DFT results

MgLuPd4In2 (space group R-3m) was studied in LDA (VWN), where its calculated energy gap equals 0.0 eV.
Ru₅Pt₄ (space group I4/mmm) was studied in DFT (PBEsol), where its calculated energy gap equals 0.0 eV.
Within HSE06+D3(BJ), C₃₂H₃₀O₈S₂ (space group P1̄) (pressure: 2 GPa) is found to have a calculated energy gap of 1.2 eV.
Within SOGGA11-X, RbAuS2O8 (space group P-1) is found to have a calculated energy gap of 5.8 eV.
Within HSE12, ScBiSe₃ (space group P2₁/m) is found to have a calculated energy gap of 1.7 eV.
Within r²SCAN+D3(BJ), C₄Cl₃CoO₄Ge (space group R3) (pressure: 2 GPa) is found to have a calculated energy gap of 3.3 eV.
Ag2Li2TiS4 (space group I-42m) (+2% uniaxial strain along [001]) was studied in hybrid DFT (HSE06), where its calculated energy gap equals 3.0 eV.
Within PBEsol+D3, Ba₂TlSbO₆ (space group Fm3̄m) ((001) plane strained biaxially by -4.5%, remaining dimensions unchanged) is found to have a calculated energy gap of 0.4 eV.
Within DFT (r2SCAN), Ta₂Ag₉Ni (space group I4/mmm) (56% unlike-species pairs, I4/mmm ordering) is found to have a calculated energy gap of 0.0 eV.
LuScO₃ (lutetium scandate) (space group R3m) was studied in DFT (r2SCAN), where its calculated energy gap equals 3.4 eV.
Within DFT (PBEsol), H₄Hg₂N₂BrCl (space group Pmm2) (-1.2% (001) biaxial strain) is found to have a calculated energy gap of 2.4 eV.
Within WC, InSb (indium antimonide) (space group P6̄m2) is found to have a calculated energy gap of 0.0 eV. In experiments on InSb (cubic, F-43m), the band gap is 0.18 eV (300 K).
Within DFT (r2SCAN), YAg₂Si₂ (space group I4/mmm) is found to have a calculated energy gap of 0.0 eV.
Within hybrid DFT (HSE06), InAlBi2 (space group Pmn21) is found to have a calculated energy gap of 0.0 eV.
Within DFT (LDA), In2Si2O7 (space group C2/m) (+1% uniaxial strain along [001]) is found to have a calculated energy gap of 2.8 eV.
Within DD-r²SCANH, C₄H₈N₁₀O₈ (space group P1̄) is found to have a calculated energy gap of 5.3 eV.
Within hybrid DFT (HSE06), AlBiO₃ (space group C2/m) is found to have a calculated energy gap of 3.7 eV.
MgCdNi₄Ga₂ (space group Cmmm) was studied in HSE03, where its calculated energy gap equals 0.0 eV.
Within HSEsol, ZrCoGe₂ (space group P4/nmm) is found to have a calculated energy gap of 0.0 eV.
Within mTASK, BaCu₂SnS₄ (CBTS) (space group I222) (pressure: 4 GPa) is found to have a calculated energy gap of 1.4 eV. Experiment gives BaCu2SnS4 (trigonal, P31) at ambient pressure a band gap of 1.88 eV.
Within evGW@r²SCAN, BaTi₂O₅ (barium dititanate) (space group Pnma) is found to have a calculated energy gap of 5.6 eV. In experiments on BaTi2O5 (C2), the band gap is 3.4 eV (single crystal, optical absorption edge).
Within TPSSh, Pb₄Sn₂STe₅ (space group P3m1) is found to have a calculated energy gap of 0.8 eV.
thiourea (CH₄N₂S) phase VI (space group Pnma) (pressure: 1.5 GPa) was studied in r²SCAN+rVV10, where its calculated energy gap equals 3.5 eV.
LaSc₃As₄Se₄ (space group Pm) (+0.75% (010) biaxial strain) was studied in M06, where its calculated energy gap equals 1.1 eV.